Calculated properties

## SrZnPdGe2 (space group I-4m2, no. 119)
r²SCAN+SOC results
volume: 19.7 Å³/atom

## Ag4Sn (space group C2/m, no. 12)
DFT (LDA) results
volume: 17.3 Å³/atom

## double perovskite barium indium tantalate
DFT-PBEsol results
volume: 14.2 Å³/atom

## MgAgGaS3 (space group Cm, no. 8)
optPBE-vdW results
volume: 22.7 Å³/atom

## ordered RuAl0.5Ga0.5 (space group P4/mmm, no. 123)
DFT-HSE06 results
volume: 13.3 Å³/atom

## InAl2P3 (space group Pmn21, no. 31)
DFT-r2SCAN results
volume: 22.1 Å³/atom

## iron(III) niobate (space group Pnc2, no. 30)
Hartree-Fock results
remark: not the ground state
volume: 11.0 Å³/atom
lab value: FeNbO4 (P2/c): volume 10.82 Å³/atom (diffraction)

## AlGa3P3Sb (space group P3m1, no. 156)
PET-MAD-S 1.6 (machine-learned potential) results
volume: 22.3 Å³/atom

## Al2Te5 (space group Cmc21, no. 36), under biaxial strain of -1% in the (001) plane
r²SCAN+D3(BJ) results
volume: 32.4 Å³/atom

## BaMgSn (space group P4/nmm)
MS0 results
volume: 33.1 Å³/atom

## Cs4BeAs2 (space group R-3m, no. 166)
DFT (LDA) results
volume: 39.0 Å³/atom

## LiSeS7 (space group Cm, no. 8)
rVV10 results
volume: 21.9 Å³/atom

## Hf3N4 (space group R-3m)
PET-MAD-S 1.6 (machine-learned potential) results
volume: 11.9 Å³/atom
lab value: Hf3N4 (I-43d): volume 10.75 Å³/atom (diffraction)

## RbScC2O6 (space group R-3, no. 148)
DFT-HSE06 results
volume: 13.9 Å³/atom

## CuInSSe (space group I212121, no. 24), -2.25% [001] uniaxial strain
r²SCAN+SOC results
volume: 22.7 Å³/atom

## CdZn4SSe4 (space group I-4m2, no. 119)
Stillinger-Weber (force field) results
volume: 23.1 Å³/atom